Compound & Symmetry & Method & Electronic band gap at the HSE06 level [eV] & experimental value \\
\hline
orthorhombic MgGeN2 & Pna21 & HSE06 & 4.09 & MgGeN2 (Pna21): band gap = 4.28 eV (film, optical transmittance) \\
cubic CdO2 & Pa-3 & HSE06 & 3.20 & - \\